tetragonal Mg₂Ta₂Sc intermetallic [I4/mmm]
functional: optPBE-vdW
DOS near EF (about ±0.2 eV): 0.751 states/eV per atom

trigonal scandium titanium tin nitride Sc₃TiSn₂N₂ [P3m1]
functional: hybrid DFT (HSE06)
elastic constant C33: 267.1 GPa
elastic constant C44: 84.58 GPa
Hill-averaged Poisson ratio: 0.219
longitudinal sound velocity vl (polycrystalline): 6.554 km s⁻¹
vt (polycrystal): 3.933 km s⁻¹
Debye temperature from elastic wave velocities: 513.3 K

trigonal Al₃In₃Sb₄As₂ [P3m1]
functional: PET-OMat-S (machine-learned potential)
ΔHf: -0.16 eV/atom

hexagonal cesium rubidium sodium arsenide CsRbNaAs [P6₃mc], at 4 GPa
functional: TASK
remark: doubtful
harmonic mean of the directional hole effective masses: 5.062 m_e

tetragonal MoAl₈ intermetallic [I4/mmm]
functional: LDA+SOC
volume: 15.3 A^3/atom

tetragonal yttrium manganese iron silicide Y₂Mn₃FeSi₄ [P4̄m2], +4.5% shear strain between [001] and [110]
functional: DFT-PBEsol
⟨dNN⟩: 2.431 Å
shortest center-to-vertex distance in the Si coordination polyhedron: 2.288 Å
maximum distance from Si to its first-shell neighbors: 2.473 Å

trigonal ZrMo₂Si₃C₆ [P3m1]
functional: M06-SX
DOS near EF (about ±0.4 eV): 0.201 states/eV per atom

rhombohedral CsKInBi intermetallic [R3m]
functional: PET-OMAD-S (machine-learned potential)
ΔHf: -0.20 eV/atom

orthorhombic Au₂Ag₆Bi intermetallic [Immm]
functional: DFT-PBEsol
volume: 18.1 A^3/atom

tetragonal Ba₂Ca₂AsBiS [I4mm]
functional: SOGGA
ΔHf: -1.30 eV/atom

orthorhombic TaW₂BC [Pmc2₁]
functional: DFT-PBEsol
ΔHf: -0.03 eV/atom

cubic rubidium lanthanum vanadium oxide RbLaV₂O₆ [Fm3̄m]
functional: DFT (r2SCAN)
volume: 11.5 A^3/atom

V4FeO4 [I4/m]
functional: DFT-PBEsol
remark: doubtful
ΔHf: -1.42 eV/atom

zircon-type hafnium silicate, -0.5% biaxial strain in the (001) plane
functional: MACE-MPA-0 (machine-learned potential)
volume: 10.9 A^3/atom
measured: unstrained HfSiO4 (I41/amd): volume = 10.73 Å³/atom (diffraction)

orthorhombic tin dioxide [Ama2]
functional: mBJ
CBM effective mass: 0.66 m_e
measured: SnO2 (P42/mnm): electron mass = 0.3 m_e (density-of-states)

tetragonal La₃Au₂ intermetallic [I4/mmm]
functional: DFT-PBEsol
volume: 27.0 A^3/atom